Computed values

Calculations on the (101) surface of CaWO4 [I41/a] (14.2 Å film) with HISS yield a theoretical energy band gap of 6.69 eV.

With HISS, we obtain for rhombohedral CoO₈Cl₂ [R3̄] a theoretical energy band gap of 6.47 eV.

With LDA, we obtain for the (001) surface of Y2ZrSb3 [I4/mmm] (9.0 Å film) a theoretical energy band gap of 0.00 eV.

Calculations on a (110)-oriented surface of B2 VRu (10.5 Å thick film) with HSE06 yield a theoretical energy band gap of 0.00 eV. Experiment gives bulk VRu (CsCl type, Pm-3m) a band gap of 0 eV (a metal, no gap).

Calculations on a (101̄0)-oriented surface of trigonal Mg₂Pd₃Sb [P3̄m1] (3.9 Å thick film) with LDA yield a theoretical energy band gap of 0.00 eV.

With r2SCAN, we obtain for a (100)-oriented surface of tetragonal ZrTaSi [P4/nmm] (5.7 Å thick film) a theoretical energy band gap of 0.00 eV.

With HSE06, we obtain for a (101̄0) slab of Ti₂Rh₃Cu (film thickness ~7 Å, {211}-oriented with respect to the parent cubic axes, Ag in place of the outermost Cu) a theoretical energy band gap of 0.00 eV.

With OFR2, we obtain for orthorhombic La₂AlSi [Pmc2₁] a theoretical energy band gap of 0.00 eV.

Calculations on a (001)-oriented surface of orthorhombic La₂Au [Pnma] (18.8 Å thick film) with HSE06 yield a theoretical energy band gap of 0.00 eV.

Calculations on monoclinic Nb₃MoWAl [Cm] with LDA yield a theoretical energy band gap of 0.00 eV.

Calculations on a (110)-oriented surface of tetragonal MnAlSi [I4mm] (6.4 Å thick film) with PBEsol yield a theoretical energy band gap of 0.00 eV.

With HSE06, we obtain for a (100)-oriented surface of tetragonal BaPt₄Si₄ [I4/m] (4.2 Å thick film) a theoretical energy band gap of 0.00 eV.

Calculations on a (100)-oriented surface of tetragonal PbB₂Se₄ [I422] (11.1 Å thick film) with r2SCAN yield a theoretical energy band gap of 1.85 eV.

With PBE0, we obtain for orthorhombic ordered PbSe₀.₅Te₀.₅ [Pmm2] a theoretical energy band gap of 1.52 eV. Measurements on PbSe0.5Te0.5 (alloy, Fm-3m) find a band gap of 0.3 eV (300 K, optical gap).

Calculations on the (010) surface of MgCd2S3 [Cmc21] (3.5 Å film) with HSE12s yield a theoretical energy band gap of 3.60 eV.

Calculations on a (110) slab of YMnAu₄ (~8 Å thick, outermost Au replaced by Ag) with r2SCAN yield a theoretical energy band gap of 0.00 eV.